Calculated properties

LiInS2 (lithium indium sulfide) (space group Pna2_1) was studied in revPBE+D3, where its average volume per atom equals 21.9 Å³/atom. Experiment gives it a volume of 22.43 Å³/atom (diffraction).
argyrodite-type Ag7AsS6 was studied in SCAN, where its average volume per atom equals 20.5 Å³/atom. Experimentally, it has a volume of 20.52 Å³/atom (diffraction).
cubic trivanadium silicide was studied in PBE+D3, where its average volume per atom equals 12.4 Å³/atom. Measurements on it find a volume of 13.24 Å³/atom (diffraction).
K3YF6 (potassium hexafluoroyttrate) (space group P2_1/c) was studied in vdW-DF3-opt2, where its average volume per atom equals 18.4 Å³/atom.
orthorhombic zinc germanium nitride was studied in optB86b-vdW, where its average volume per atom equals 11.5 Å³/atom. When it is measured, the volume is 11.40 Å³/atom (diffraction).
B1 scandium mononitride was studied in AM05, where its average volume per atom equals 11.1 Å³/atom. As measured, it has a volume of 10.94 Å³/atom (diffraction).
Within PBE+D3, delafossite cuprous ferrite is found to have an average volume per atom of 11.3 Å³/atom. In the lab, CuFeO2 (R-3m) shows a volume of 11.41 Å³/atom (diffraction).
Within vdW-DF2, paraelectric RDP (space group I-42d) is found to have an average volume per atom of 13.6 Å³/atom. In experiments on RbH2PO4 (Fdd2), the volume is 13.04 Å³/atom (diffraction).
Within PBEsol, at 300 K with vibrations, on the crystal relaxed again in that, monoclinic zirconium dioxide is found to have an average volume per atom of 11.7 Å³/atom. Experimentally, ZrO2 (P21/c) has a volume of 11.73 Å³/atom (298 K, diffraction).
body-centered orthorhombic beryllium hydride was studied in r²SCAN, where its average volume per atom equals 7.8 Å³/atom. Experiment gives it a volume of 8.09 Å³/atom (diffraction).
CsCl-type YRh was studied in revPBE, where its average volume per atom equals 20.6 Å³/atom. In the lab, YRh (Pm-3m) shows a volume of 19.77 Å³/atom (diffraction).
Within PET-OMat (a learned potential that was trained on PBE), at its own relaxed structure and not DFT's, hexagonal dinickel phosphide is found to have an average volume per atom of 11.1 Å³/atom. As measured, Ni2P (P-62m) has a volume of 11.17 Å³/atom (diffraction).
BaNd2Ti3O10 (space group P21/m) was studied in r2SCANh (remark: it relaxed far from the starting structure), where its average volume per atom equals 13.1 Å³/atom. When it is measured, the volume is 12.99 Å³/atom (diffraction).
BeSO4 (beryllium sulphate) (space group I-4) was studied in RPBE, where its average volume per atom equals 12.9 Å³/atom. When it is measured, the volume is 11.59 Å³/atom (diffraction).
rock-salt YN (space group Fm-3m) was studied in SCAN, where its average volume per atom equals 14.6 Å³/atom. When it is measured, the volume is 14.65 Å³/atom (diffraction).
Within BEEF-vdW, cubic pyrochlore Cd2Re2O7 is found to have an average volume per atom of 12.8 Å³/atom. Experiment gives it a volume of 12.13 Å³/atom (diffraction).